DFT results

## tetragonal BaAg2As2 (No. 139), at 2 GPa
LDA results
atomic volume: 21.5 Å^3/atom
experimental value: BaAg2As2 (I4/mmm) at ambient pressure: volume = 23.02 Å³/atom (295 K, diffraction)

## Cd2Hg2S3Se (Pm)
Stillinger-Weber (force field) results
atomic volume: 25.7 Å^3/atom

## monoclinic Pd6PbSb (No. 12), C2/m order
MACE-MPA-0 (machine-learned potential) results
atomic volume: 17.2 Å^3/atom

## rhombohedral BaBi2Sc2O7 (No. 155)
r²SCAN results
atomic volume: 20.3 Å^3/atom

## monoclinic Ir3Ni3Ge2Si2 (No. 8)
PET-OMat-S (machine-learned potential) results
atomic volume: 14.3 Å^3/atom

## B2 IrAl (Pm-3m), +3% uniaxial strain along [110]
MS1 results
atomic volume: 13.5 Å^3/atom

## tetragonal Mn3Fe3Co2Ni2 (No. 99), -1.5% biaxial strain in the (001) plane
PBEsol results
remark: doubtful
atomic volume: 10.2 Å^3/atom

## cubic MgAu2Al (No. 225)
r²SCAN results
atomic volume: 16.6 Å^3/atom

## trigonal praseodymium sesquioxide (No. 164), -1.2% biaxial strain in the (11-20) plane
MACE-MPA-0 (machine-learned potential) results
atomic volume: 15.9 Å^3/atom
experimental value: unstrained Pr2O3 (P321): volume = 15.40 Å³/atom (diffraction)

## cubic lead(II) selenide (No. 221)
GFN1-xTB (tight binding) results
atomic volume: 22.7 Å^3/atom
experimental value: PbSe (Fm-3m): volume = 28.71 Å³/atom (diffraction)

## rhombohedral indium(III) sulfide (No. 166)
vdW-DF results
atomic volume: 25.0 Å^3/atom
experimental value: In2S3 (R-3c): volume = 21.83 Å³/atom (diffraction)

## La2NiHgO6 (R-3)
PBEsol results
atomic volume: 12.9 Å^3/atom

## trigonal Ni2PtAl3 (No. 156)
r²SCAN+rVV10 results
atomic volume: 13.3 Å^3/atom

## α-oxygen (O)
rVV10 results
atomic volume: 17.3 Å^3/atom

## monoclinic C2H8FN4O4P (No. 9)
PET-OMat-S+D3(BJ) (machine-learned potential) results
atomic volume: 9.4 Å^3/atom
experimental value: volume = 9.40 Å³/atom (120 K, diffraction)

## orthorhombic silicon diselenide (No. 72)
HSE06+D3 results
atomic volume: 30.0 Å^3/atom
experimental value: volume = 28.28 Å³/atom (diffraction)